First-principles data

Compound	Symmetry	Case	Method	Remark	Result	lab value
PdNiCo2Fe4	Pmma	-	PBEsol	-	magnetization M 1.8 Bohr magnetons per atom	-
4H-ZnS	-	-	HSE06	-	calculated largest energy gap near the Fermi level 3.291 eV; calculated HOMO-LUMO energy gap ΔE_HL 3.291 eV	band gap 3.85 eV (4H)
VAg3	Pm-3m	-	PBE	-	Debye temperature (elastic) 229.8 K	-
WTe2	Pmn2_1	As dopant on a Te site (As_Te) (site 3 of 4), on 1 of 16 sublattice sites	PBE+D3(BJ)	-	substitutional energy 0.3 eV	-
GeCSi3	Cm	-	PBEsol	-	DOS within ~0.4 eV of E_F 0.088 states/eV per atom	-
CdSiP2	R3m	(11-20) surface, 7.8 Å film	revPBE	doubtful: it includes the strain energy of another functional's geometry	surface energy 0.2 J/m²	-
Li3SbTe4	P-43m	neutral antisite Te on the Sb sublattice (Te_Sb), 32 atoms/cell	PBE0@PBE	-	calculated HOMO-LUMO energy gap ΔE_HL 1.194 eV; net spin magnetic moment per cell 0.998 Bohr magnetons; largest on-site spin moment 0.089 Bohr magnetons	-
TiZrPbSrO6	Pm	-	PBE	-	average distance between Sr and its 8 nearest neighbours 2.729 angstrom	-
ferruccite (NaBF4)	Cmcm	(001) surface, 3.4 Å film	HSE06@PBE	-	valence band maximum below the vacuum level 11.0 eV	-
CsHClF	Ima2	O substituting for Cl, 1 in 8	HSE06@PBE	-	calculated HOMO-LUMO energy gap ΔE_HL 3.610 eV; net spin magnetic moment per cell 1 Bohr magnetons; largest on-site spin moment 0.442 Bohr magnetons	-
AlTlPAs	P3m1	-	PBEsol	-	volume 25 Å³/atom	-
ordered Ge0.5Si0.5O2	P2_1/c	-	HSE06	-	calculated largest energy gap near the Fermi level 4.628 eV; calculated HOMO-LUMO energy gap ΔE_HL 4.628 eV	-
(110)-oriented ordered Hf0.5Zr0.5C surface	P4/mmm	t_film = 7.0 Å	r2SCAN	-	average nearest-neighbour interatomic distance 2.274 angstrom; height difference between the highest and lowest nuclei in the film 4.619 angstrom; shortest interatomic distance 2.229 angstrom	-
In2AlNP2	P3m1	-	PBEsol	doubtful	C44 32.69 GPa; Poisson's ratio (Voigt–Reuss–Hill average) 0.349; empirically predicted hardness H_V 4.398 GPa; longitudinal sound velocity v_l (polycrystalline) 5.258 km s⁻¹; transverse elastic wave velocity in the polycrystal 2.530 km s⁻¹; Debye temperature (elastic) 310.8 K	-
MoN	P63/mmc	(10-10) surface, 7.4 Å film	r2SCAN	-	vacuum work function 4.8 eV	MoN (phase not stated): work function 5.33 eV (capacitor top electrode material)
(110)-oriented cubic SbNa3 surface	Fm-3m	t_film = 10.7 Å	AM05	doubtful: it includes the strain energy of another functional's geometry	surface energy 0.4 J/m²	-
(100)-oriented bronze-phase TiO2 surface	-	t_film = 11.6 Å	LDA	doubtful: the cell's symmetry or starting geometry may have kept it from a lower structure	valence band maximum below the vacuum level 6.4 eV	TiO2 (phase not stated): ionisation energy 7.3 eV
SrCa	Pmma	-	LDA	-	calculated bandgap 0.0 eV	-
In6Se3Te2S	Cm	-	PET-OMat-S+D3(BJ) (machine-learned potential)	-	formation energy from the elements -0.4 eV/atom	-
ordered Mg0.25Zn0.75O	P3m1	neutral Zn vacancy defect (v_Zn) (site 1 of 3), 32-atom supercell, referenced to the pure elements	SevenNet-l3i5 (machine-learned potential)	-	formation enthalpy 5.5 eV	-
beta-Sc3LaB4O12	R32	Ge dopant on a B site (Ge_B) (site 1 of 2), 25% Ge doping	PBEsol	-	net spin magnetic moment per cell 1 Bohr magnetons; largest on-site spin moment 0.093 Bohr magnetons	-
ZnBeO2	Cm	-	PBE	-	ρ 4.715 g/cm3; average nearest-neighbour interatomic distance 1.744 angstrom; lattice constant a 5.200 angstrom; cell length b 8.986 angstrom; lattice parameter c 4.811 angstrom; lattice parameter β (conventional cell) 90.02 deg	-
Hf3ZrC4	Pm-3m	-	PBE	doubtful: it includes the strain energy of another functional's geometry	energy of mixing ΔE_mix (reference states: HfC and ZrC, both in space group Fm-3m) 1.969 meV per atom	-
CuBa2O3	Immm	-	PBE+D3(BJ)	doubtful: it includes the strain energy of another functional's geometry	formation energy from the elements -2.0 eV/atom	-
ordered W0.5Mo0.5S2	P-6m2	neutral antisite W on the Mo sublattice (W_Mo), 24 atoms/cell	PBE+D3(BJ)	-	calculated largest energy gap near the Fermi level 0.803 eV; calculated HOMO-LUMO energy gap ΔE_HL 0.803 eV	undoped W0.5Mo0.5S2 (alloy, P63/mmc): band gap 1.4 eV (photoluminescence at ambient conditions)
Li2GaAlO4	C2221	-	LAK	-	calculated largest energy gap near the Fermi level 4.841 eV; calculated HOMO-LUMO energy gap ΔE_HL 4.841 eV	-
hawleyite (CdS)	-	-	PBE	-	electron band mass 0.12 m_e	CdS (P63mc): electron mass 0.2 m_e (0 K)
ordered In0.5Ga0.5Se	P-3m1	two-dimensional (2D) nanosheet, 4-layer	HSE06@PBE	-	valence band maximum below the vacuum level 5.5 eV	-
ordered SnSe1.5S0.5	-	vanadium dopant on a Sn site (next to 6 Se) in a sheet, on 1 of 12 sublattice sites	PET-OMat-S (machine-learned potential)	-	substitutional energy -0.6 eV	-
MnP-type NiSi	Pnma	(001) surface, 8.4 Å film	LDA	-	vacuum work function 4.5 eV	NiSi (Pnma): work function 4.82 eV
W2MoSi6	Fmmm	(110) surface, 3.9 Å film	PBE	-	DOS within ~0.2 eV of E_F 0.473 states/eV per atom	-
(010)-oriented WNbGe2Si2 surface	Amm2	t_film = 4.7 Å	PBE	-	average nearest-neighbour interatomic distance 2.587 angstrom; height difference between the highest and lowest nuclei in the film 3.178 angstrom; shortest interatomic distance 2.527 angstrom	-